DFT results

crystal	symmetry	functional	remark	calculated bandgap energy [eV]	expt.
cubic BaTaO3	Pm-3m, cubic	r2SCANh	-	0.0	-
orthorhombic MgZn2Te3	Cmc21, orthorhombic	HSE	-	2.6	-
orthorhombic Y3SbO7	Cmcm, orthorhombic	HSE	-	5.0	-
orthorhombic Cu2ZnGeSe2S2	Pmn21, orthorhombic	DD-RSH-CAM with spin-orbit coupling	-	2.0	Cu2ZnGeSe2S2 (alloy, I-4): band gap 1.69 eV (film, external quantum efficiency edge)
RaGe7N10	Pc	DD-RSH-CAM with spin-orbit coupling	-	4.5	-
orthorhombic Y2Te3	Fddd, orthorhombic	DD-r2SCANH with spin-orbit coupling	-	1.2	-
monoclinic Be2Sn2AsP3	C2, monoclinic	r2SCAN+rVV10	-	1.0	-
CaAl2S4	R-3m	r2SCAN+rVV10	-	2.2	CaAl2S4 (Fddd): band gap 4.63 eV (single crystal, 300 K, optical energy gap)
chalcopyrite AgInSe2	I-42d, tetragonal	HSE	-	1.0	band gap 1.18 eV
orthorhombic Na2W2O7	Cmc21, orthorhombic	r2SCANh	-	3.5	-
Sr-åkermanite (Sr2MgSi2O7)	P-421m, tetragonal	HSE	-	6.4	optical gap 7.0 eV (roughly, between 10 K and room temperature, from the excitation spectra of Eu²⁺)
sillenite Bi12TiO20	-	HSE	-	3.5	band gap 3.1 eV (sillenite, single crystal)
rhombohedral Ge2Se3	R-3m, rhombohedral	vdW-DF3-opt2	-	0.0	Ge2Se3 (amorphous): optical gap 1.8 eV
Cu2CdGeTeS3	Cm	HSE	-	1.2	-
orthorhombic BaAg2F4	Pnma, orthorhombic	evGW0	-	4.5	-
Ti3C	Immm	r²SCAN	-	0.0	-
orthorhombic BaZn2O3	Immm, orthorhombic	DD-RSH-CAM with spin-orbit coupling	-	4.4	-
tetragonal ZrGeO4	I41/a, tetragonal	G0W0 with spin-orbit coupling	-	6.3	-
tetragonal Cu2BeGeS4	I-4, tetragonal	HSE	-	2.4	-
monoclinic ZnBe2Te3	Cc, monoclinic	HSEsol	-	2.6	-
tetragonal Cs3IO5	P4/nmm, tetragonal	r2SCANh	-	3.3	-
monoclinic LaGaSe2	Pm, monoclinic	HSE	-	1.0	-
rhombohedral Nb3Mo3SnSi	R3, rhombohedral	r²SCAN	-	0.0	-
orthorhombic Ag3AsSe4	Pmn21, orthorhombic	an optimally tuned hybrid with spin-orbit coupling	-	1.0	-
orthorhombic BaNb2O6	Pbam, orthorhombic	HSE	-	4.1	BaNb2O6 (C2221): band gap 3.77 eV (powder, diffuse reflectance)
monoclinic LiInGe2O6	C2/c, monoclinic	HSE	-	4.4	-
tetragonal MgCd3Te4	I-42m, tetragonal	HSE	-	1.9	-
Dy2PdGa3	Cm	r²SCAN	4f levels left out	0.0	-
orthorhombic CuAlTeS	I212121, orthorhombic	HSE	-	1.9	-
InSb3S6	P21/m	HSE	-	1.1	-
scheelite-type CaWO4	-	DD-RSH-CAM with spin-orbit coupling	-	7.2	-
Zn2SnSiP4	I-4	HSE	-	1.9	-